According to SevenNet-0 (machine-learned potential), BaPdGa in P213 has a longitudinal speed of sound in a polycrystal of 2.910 km/s, a transverse speed of sound in a polycrystal of 1.006 km/s and an elastic Debye temperature of 112.6 K.
At the HSE06 level, YZrSe3 in P-1, #2 shows a density of states within about 0.4 eV of the Fermi level of 0.392 states/eV per atom.
At the LDA level, tolbachite (cupric chloride) shows a net moment of 0.00 μB/atom.
At the HSE06 level, Zn(Ag) in CaAg2In5 in Immm, #71 (1 out of 6) shows a substitution energy of 0.22 eV.
At the BLYP level, the (0 0 1) LaRh4Sn6 surface in I-42m, #121 (9.6 Å thick) (remark: doubtful: it includes the strain energy of another functional's geometry) shows a surface energy of 0.50 J/m2.
According to PBEsol, the (100) surface of CaAg2GeSi in I4mm (8.5 Å film) has a surface energy of 1.10 J/m2.
According to r²SCAN+D3(BJ), a sheet of tetragonal BiOBr in P4/nmm (1 layer) has a cleavage energy of 0.32 J/m2.
Experimentally, NpAs (Fm-3m) has a volume of 24.67 Å³/atom (diffraction). According to PBEsol, NpAs in Fm-3m has a volume of 23.4 Å³/atom.
According to PET-OMAD-S (machine-learned potential), Ta8Ga2AlGeC4 in Imm2, #44 has a volume of 14.0 Å³/atom.
According to HSE06, V(Te)[0] (site 3 of 4) in Cd5HgTe6 in R3, #146 (periodic cell with 24 atoms) has a calculated widest gap near the Fermi level of 1.254 eV and a calculated gap between filled and empty levels of 1.254 eV.
According to r²SCAN+D4, a neutral Li interstitial in In2Ga5AlP8 in P3m1 (48-atom cell, from the pure elements) (remark: doubtful: it includes the strain energy of another functional's geometry) has a defect formation energy of 0.51 eV.
When Au2Al (phase not stated) is measured, the band gap is 0 eV (metallic, no gap). At the v2-sregTM level, Au2Al in I41/amd, #141 shows a calculated band gap of 0.00 eV.
At the PBEsol level, the (0 0 1) Hf2Ir surface in I4/mmm, #139 (20.8 Å thick) shows a calculated band gap of 0.00 eV.
At the r²SCAN level, V(S)[0] (site 1 of 4) in TiMo3S4Se4 in P3m1, #156 (periodic cell with 36 atoms) shows a density of states within about 0.4 eV of the Fermi level of 0.207 states/eV per atom.
At the HISS level, a film with its surfaces parallel to the (110) planes of ordered Mg0.5Zn0.5Te (film thickness ~11 Å) shows an ionization energy of 6.30 eV.
According to PET-OMAD-S (machine-learned potential), Si(Ge)[0] in YIr6Ge3Si in P-6m2, #187 (33-atom supercell, elemental reference states) has a defect formation energy of -0.87 eV.
At the PBEsol level, a (0 0 1)-oriented surface of SrPO3F (strontium monofluorophosphate) in P21/c, #14 (6.9 Å thick) shows an ionization energy of 6.94 eV.
According to DD-RSH-CAM, B(N) (site 2 of 2) in AgC4N3 (silver tricyanomethanide) in Ima2, #46 (5.56% B doping) has a calculated gap between filled and empty levels of 3.386 eV.
According to LDA, V(Zn)[0] (site 3 of 3) in La2Zn4Ga3Sn in P-4m2, #115 (30-atom supercell, elemental reference states) (remark: doubtful: it includes the strain energy of another functional's geometry) has a defect formation energy of 0.67 eV.
At the HSE06 level, Sn(Ge)[0] (next to 2 Si and 2 Sn) in ordered Sn0.4Ge0.2Si0.4 in P1, #1 (30-atom supercell, elemental reference states) (remark: doubtful: it includes the strain energy of another functional's geometry) shows a defect formation energy of 0.06 eV.
At the AM05 level, a neutral Mg-on-Rh antisite in Mg2RhAu in P4/mmm (32-atom cell, from the pure elements) (remark: doubtful: it includes the strain energy of another functional's geometry) shows a defect formation energy of 0.97 eV.
According to HSE06, SrLaCuS3 in Cmcm, #63 has a median energy of the optical transitions of 6.899 eV.
At the MACE-MPA-0 (machine-learned potential) level, V(Sn)[0] (4-fold site) in Co3Sn7 in Im-3m, #229 (supercell of 40 atoms, under cobalt-rich conditions) shows a defect formation energy of 1.08 eV.
At the HSE06 level, a neutral O vacancy in Ba2AlTaO6 in Fm-3m (40-atom cell) shows a calculated widest gap near the Fermi level of 3.240 eV and a calculated gap between filled and empty levels of 1.635 eV.